Simulation summary

* Sr2ScTaO6 (P4/mmm, No. 123): CHGNet 0.3.0 (machine-learned potential) cell volume per atom 13.6 Å^3/atom
* Cd6SSe5 (Cm): PBEsol theoretical energy band gap 0.46 eV
* SnSi5 (P3m1, No. 156): LDA arithmetic mean of the Voigt and Reuss shear moduli 51.58 GPa, E_VRH 128.3 GPa, stiffness matrix element C11 154.5 GPa, stiffness matrix element C12 52.35 GPa, stiffness matrix element C13 39.88 GPa, stiffness matrix element C33 176.8 GPa
* WC-type tantalum mononitride: LDA cell volume per atom 10.4 Å^3/atom; vs experiment: volume 10.78 Å³/atom (diffraction)
* double perovskite LiSr2ReO6 (Fm-3m, No. 225): HSE06@PBE theoretical minimum direct energy gap 3.514 eV
* CoCu2Ni (Cm, No. 8): LDA (VWN) near-Fermi-level density of states (DOS, window half-width ≈ 0.2 eV) 0.967 states/eV per atom, average vF 2.529 10⁵ m/s, electron spin polarization in an energy window around EF -62.39 %, maximum spin magnetic moment on a single atom 1.550 μB
* GaAsP2, sheet, +1.5% uniaxial strain along a shortest lattice vector, other dimensions held: PBE (remark: doubtful) electron affinity χ 5.27 eV
* ordered H2Mg0.5Cd0.5O2, two-dimensional structure, under an in-plane biaxial strain of +1%: HSE06@PBE ionisation energy 5.59 eV
* YLuAl2O6 (P-3m1, No. 164), -3.6% (0001) biaxial strain, out-of-plane dimension fixed: MACE-MPA-0 (machine-learned potential) softest optical mode frequency at q = 0 (negative if unstable) 99.68 cm⁻¹
* BaPbZr2O6 (Pmm2, No. 25): MACE-MPA-0+D3(BJ) (machine-learned potential) formation energy -3.05 eV atom⁻¹
* ordered Ge0.5Sn0.5O2 (F-43m, No. 216): PET-OMat-S (machine-learned potential) compression modulus 90 GPa
* Y3Sc4N7 (Cm, No. 8): LAK (remark: doubtful) electron effective mass 0.26 m0
* ordered Mg0.75Zn0.25O (Pm-3m, No. 221): LDA (VWN) (remark: doubtful: it includes the strain energy of another functional's geometry) structural energy difference relative to the R-3m form -5.03 meV/atom
* Mn2NiPd (P4/mmm): PBEsol net spin moment 0.00 μB per atom
* perovskite calcium manganate (Pnma, No. 62): r2SCAN (remark: not the ground state) net spin moment 0.60 μB per atom
* ScAlO3 (I4/mcm), at 16 GPa: WC theoretical minimum direct energy gap 2.641 eV
* ordered SnSSe0.25Te0.75 (R3m, No. 160): PET-MAD-S 1.6 (machine-learned potential) (remark: without LO-TO splitting) highest optical phonon frequency at Γ 298 cm⁻¹
* InAl2P3 (Cm, No. 8): PBEsol theoretical minimum direct energy gap 1.723 eV
* ZrTi3Si2Ge2 (Pmm2): PBE longest Zr bond length in the first coordination shell 3.124 Å
* ordered Cd0.5Hg0.5S0.75Se0.25 (P3m1, No. 156), +2% equibiaxial strain in (10-10): PBE softest optical mode frequency at q = 0 (negative if unstable) 24.49 cm⁻¹
* alpha-silicon nitride (P31c, No. 159), +1.5% equibiaxial strain in (0001): GFN1-xTB (tight binding) harmonic mean of the directional hole effective masses 2.514 m0
* BaCdAs2O7 (P-1, No. 2), +1.5% equibiaxial strain in (001): HSE06@PBE theoretical minimum direct energy gap 4.399 eV
* NbZrTa2O8 (P-4m2, No. 115): r2SCAN (remark: doubtful) near-Fermi-level density of states (DOS, window half-width ≈ 0.4 eV) 0.676 states/eV per atom
* In2AlP3 (Cc, No. 9): PBEsol formation energy -0.33 eV atom⁻¹